DFT results

Formula	Symmetry	Functional	Band gap by QSGW with the vertex [eV]	Least direct gap by QSGW with the vertex [eV]	experiment
CdTe	-	QSGW with the vertex	1.88	1.88	band gap = 1.47 eV (direct), band gap = 1.5 eV (zinc blende)
CaO	-	QSGW with the vertex	7.36	7.78	band gap = 7.0 eV, smallest direct gap = 7.08 eV (assigned to Γ though others put the least direct gap at X, at an unstated temperature)
ordered InAs0.75P0.25	P-43m	QSGW with the vertex	0.65	0.65	-
InGaO3 II	-	QSGW with the vertex	4.67	4.95	InGaO3 (β-Ga2O3 type, C2/m): band gap = 3.3 eV (approximate)
Ba5Sn4O13	I4/mmm	QSGW with the vertex	4.34	4.62	-
Cd3TeSe2	P3m1	QSGW with the vertex	1.37	1.37	-
ordered Sn0.125Ge0.875	P-43m	QSGW with the vertex	0.23	0.23	Sn0.125Ge0.875 (alloy, Fd-3m): band gap = 0.46 eV (film, 295 K, photoluminescence peak)
ordered Ba0.75Sr0.25Te0.5Se0.5	R-3m	QSGW with the vertex	3.17	3.57	-